Simulation summary

Within WC+SOC, hexagonal GaP is found to have a theoretical largest eigenvalue gap in the neighborhood of the Fermi level of 1.279 eV and a theoretical energy separation between the highest filled and lowest empty states of 1.279 eV. In experiments on GaP (P63mc), the band gap is 2.19 eV (nanostructure, film, 10 K, photoluminescence excitation).
Within r2SCAN+SOC, a (001)-oriented Ti2In surface (space group Cmcm) (12.0 Å film) (remark: doubtful: it includes the strain energy of another functional's geometry) is found to have a surface energy per unit area of 1.8 J/m².
Within HSE06 hybrid DFT, a (010)-oriented K2AgVS4 surface (space group Fddd) (9.6 Å film) is found to have a surface energy per unit area of 0.2 J/m².
The (010) surface of Au3InSbBi (space group P21/m) (8.2 Å film) was studied in HSE06 hybrid DFT (remark: doubtful: it includes the strain energy of another functional's geometry), where its surface energy per unit area equals 0.3 J/m².
Nickel replacing iridium in B2 IrAl (1 in 16) was studied in HSE06 hybrid DFT (remark: doubtful), where its average DOS within approximately ±0.4 eV of the Fermi level equals 0.200 states/eV per atom.
ScZrCoZn (space group F-43m) was studied in GGA-PBEsol, where its B_0 equals 124 GPa.
Within LAK, the (001) surface of SnO2 (space group Fd-3m) (9.0 Å film) is found to have a theoretical lowest direct bandgap of 1.658 eV. Experimentally, bulk SnO2 (P42/mnm) has a band gap of 3.5 eV (approximate).
A neutral zirconium-site vacancy (next to 6 N) in Zr7C2N5 (space group P-1) (28-atom cell, from the pure elements) was studied in r2SCAN meta-GGA, where its defect formation energy equals 3.2 eV.
Within rVV10, a sheet of CdI2 (space group P-3m1) (4 layers) is found to have a direction-averaged hole mass m_h (harmonic mean) of 0.815 m_0.
Within HSE06 hybrid DFT, a neutral carbon-site vacancy (next to 5 Nb and 1 Ti) in TiNb4TaC6 (space group P1) (36-atom cell, from the pure elements) (remark: doubtful: it includes the strain energy of another functional's geometry) is found to have a defect formation energy of 0.1 eV.
Within WC, Po3Se (space group Im-3m) (remark: doubtful) is found to have a mixing energy relative to Po and Se in the Pm-3m structure of 23.41 meV per atom.
RhNiAl2 (space group P4/mmm) was studied in vdW-DF3-opt1 (remark: doubtful: the average over energy may be far from the value at the Fermi level itself, and can even change the other way), where its average DOS within approximately ±0.4 eV of the Fermi level equals 0.482 states/eV per atom.